Ba2Al4Si3Sn in P-4m2
functional: PBEsol+D3
density of electronic states g(E) within roughly 0.2 eV on either side of the Fermi level: 0.372 states/eV per atom

LiZnSbO4 in I-4
functional: AM05
m_h* (harmonic average over directions): 3.986 m_0

CsK3Cu3Ag in Pmm2
functional: r2SCAN meta-GGA
density of electronic states g(E) within roughly 0.4 eV on either side of the Fermi level: 0.355 states/eV per atom
highest Γ-point phonon frequency of the simulation cell: 233.4 1/cm
ΔE_mix vs. Pmm2 Cs4Cu3Ag and Pmm2 K4Cu3Ag: 8.089 meV/atom

delafossite CuLaO2, (0001) plane strained biaxially by +2.4%
functional: r2SCAN meta-GGA
mean atomic volume: 18.6 Å3/atom
experiment: unstrained CuLaO2 (R-3m): volume 18.10 Å³/atom (diffraction)

Hg2MgCl6 in C2/m
functional: rVV10
polycrystalline shear modulus in the Voigt-Reuss-Hill approximation: 7.59 GPa
polycrystalline Young's modulus (Hill): 20.59 GPa
ν_VRH: 0.357

Ta3ZrC4 in Pm-3m
functional: optB88-vdW
calculated bandgap: 0.00 eV

Rh2SrGeP in I4mm
functional: optB88-vdW
remark: doubtful: it relaxed to a cell whose proportions differ from the given one's by over 8%
formation energy from the elements: -0.88 eV atom⁻¹

HgMg4STe4 in R3m
functional: DFT (PBEsol)
calculated lowest direct band-gap energy E_dir: 0.597 eV

silicon(IV) selenide in I-42d, under 6 GPa pressure
functional: PET-OMAD-S (machine-learned potential)
wavenumber of the lowest-lying optical phonon at the Brillouin zone centre (negative if imaginary): 85.05 1/cm
mean phonon thermal conductivity κ_ph at a temperature of 300 K: 5.988 W/m·K
lattice thermal conductivity κ_⊥ (normal to c) at room temperature: 5.247 W/m·K
c-axis component of the lattice thermal conductivity tensor at room temperature: 7.470 W/m·K
direction-averaged lattice contribution to the thermal conductivity at room temperature with every element isotopically pure: 6.368 W/m·K

VTaZn3O8 in Cmc2_1
functional: HSE06 hybrid DFT
mean separation ⟨d⟩ between tantalum and its 4 closest neighbors: 1.853 Å

Ca2SrO3 in Immm
functional: DFT (PBEsol)
remark: without LO-TO splitting
top zone-centre optical mode: 534 1/cm

YGa3Al2N6 in P-4m2, on the lattice of ScGa3Al2N6
functional: HSE06 hybrid DFT
calculated bandgap: 2.98 eV

scandium dioxide in P-1, +2% strain applied along the [001] axis
functional: r2SCAN meta-GGA
remark: without LO-TO splitting
top zone-centre optical mode: 1070 1/cm

Cu3Ru2Mo3 in Amm2
functional: r2SCAN meta-GGA
remark: doubtful: it includes the strain energy of another functional's geometry
formation energy from the elements: 0.28 eV atom⁻¹

Mg4Zn2S3Se3 in P3m1
functional: DFT (PBEsol)
mean atomic volume: 23.1 Å3/atom

yttrium orthoscandate in Imma
functional: DFT (PBEsol)
remark: without LO-TO splitting
top zone-centre optical mode: 695 1/cm

Pb2BeMgAs4 in I-4
functional: DFT (PBEsol)
bulk modulus: 52 GPa

Ti3TaC in Pm-3m
functional: HSE06 hybrid DFT
calculated bandgap: 0.00 eV

CuCdSb2 in Amm2
functional: PET-OMat-S (machine-learned potential)
mean atomic volume: 26.1 Å3/atom

Ga3Sc2La in P4/mmm
functional: HISS
density of electronic states g(E) within roughly 0.2 eV on either side of the Fermi level: 0.357 states/eV per atom
polycrystalline shear modulus in the Voigt-Reuss-Hill approximation: 44.95 GPa
polycrystalline Young's modulus (Hill): 112.1 GPa
elastic stiffness c11: 102.0 GPa
elastic stiffness c12: 61.87 GPa
elastic stiffness c13: 55.07 GPa

ZnRu2V in P4/mmm
functional: HSE03
wavenumber of the lowest-lying optical phonon at the Brillouin zone centre (negative if imaginary): 101.6 1/cm

Ni4RhTa in F-43m, (001) plane strained biaxially by -0.75%
functional: DFT-LDA
density of electronic states g(E) within roughly 0.2 eV on either side of the Fermi level: 1.139 states/eV per atom

MgPd2Ag3 in P6/mmm
functional: HSEsol
bulk modulus: 105 GPa

AlNa3As2 in Ibam
functional: vdW-DF-C09
mean atomic volume: 23.7 Å3/atom

YRbS2 in P6_3/mmc
functional: r2SCAN meta-GGA
mean atomic volume: 27.4 Å3/atom
experiment: YRbS2 (R-3m): volume 26.95 Å³/atom (302 K, diffraction)

CdCsAs in C2/m
functional: DFT (PBEsol)
wavenumber of the lowest-lying optical phonon at the Brillouin zone centre (negative if imaginary): 26.21 1/cm

Al2Co4TiSc in P4/mmm
functional: BLYP
net magnetization: 0.11 μ_B/atom

In3ZnAsS4 in P1
functional: HISS
calculated bandgap: 2.66 eV

dimanganese nitride in P6_3/mmc, (0001) plane strained biaxially by +3.6%
functional: HSE12s
calculated bandgap: 0.00 eV

SnMgPb2Te4 in R3m
functional: HSE06 hybrid DFT
wavenumber of the lowest-lying optical phonon at the Brillouin zone centre (negative if imaginary): 34.65 1/cm

SnAlY6C2 in Fm-3m
functional: HSE06 hybrid DFT
formation energy from the elements: -0.70 eV atom⁻¹

Hf3BN2 in Immm
functional: TM
mean atomic volume: 12.2 Å3/atom